How well do first-principles methods describe CsPb2Cl5 (I4/mcm)?

Lattice constant a. Calculations give 7.909 Å with LDA. Measurements give 8.13 Å (powder XRD), 8.107 Å (223 K, diffraction) and 8.119 Å (tetragonal layered, single crystal, 300 K, single-crystal X-ray diffraction).